First-principles data

Q: What does r²SCAN give for cubic SnSc3N (space group Pm-3m, #221)?
A: The atomic volume is 17.6 Å³/atom.

Task: estimate the r²SCAN result for rhombohedral CuCo8Zr3 (space group R3m, #160).
Answer: atomic volume 13.3 Å³/atom

Task: estimate the r²SCAN result for tetragonal CdLi2GeTe4 (space group I-42m, #121).
Answer: atomic volume 31.2 Å³/atom

Q: What does r²SCAN give for cubic Al5AgS8 (space group F-43m, #216)?
A: The atomic volume is 18.5 Å³/atom.

Task: estimate the r2SCAN+rVV10 result for rhombohedral TaLiTeO6 (space group R3, #146).
Answer: atomic volume 11.2 Å³/atom

Task: estimate the HSE06 result for rock-salt MgS (space group Fm-3m, #225).
Answer: atomic volume 17.5 Å³/atom
When it is measured, the volume is 17.61 Å³/atom (diffraction).

Q: What does r²SCAN give for NbW2 (space group Fmmm)?
A: The atomic volume is 16.5 Å³/atom.

Task: estimate the r2SCAN+rVV10 result for Sr3CaTi4O12 (space group C2).
Answer: atomic volume 11.7 Å³/atom

Q: What does r²SCAN give for tetragonal Hg2SeS (space group P-4m2, #115)?
A: The atomic volume is 27.9 Å³/atom.

Task: estimate the HSE06+D3 result for orthorhombic BaSeO4 (space group Pnma, #62).
Answer: atomic volume 15.4 Å³/atom
Experimentally, it has a volume of 15.65 Å³/atom (diffraction).

Task: estimate the r²SCAN result for monoclinic TaMn2Se6 (space group C2/m, #12).
Answer: atomic volume 22.0 Å³/atom

Task: estimate the rev-vdW-DF2 result for monoclinic NbCuTe2 (space group P21/m, #11).
Answer: atomic volume 22.4 Å³/atom

Q: What does r2SCANh give for calcite-type ScBO3?
A: The atomic volume is 10.0 Å³/atom.
Experiment gives ScBO3 (R-3c) a volume of 9.93 Å³/atom (diffraction).

Q: What does r2SCAN+rVV10 give for hexagonal MoTeSe (space group P63mc, #186)?
A: The atomic volume is 23.0 Å³/atom.

Task: estimate the r²SCAN result for Er4Ni3Ir (space group Pmm2).
Answer: atomic volume 19.5 Å³/atom

Task: estimate the r²SCAN result for calcium ferrite-type Al2MgO4 (space group Pnma, #62).
Answer: atomic volume 8.5 Å³/atom
Measurements on Al2MgO4 (Fd-3m) find a volume of 9.87 Å³/atom (diffraction).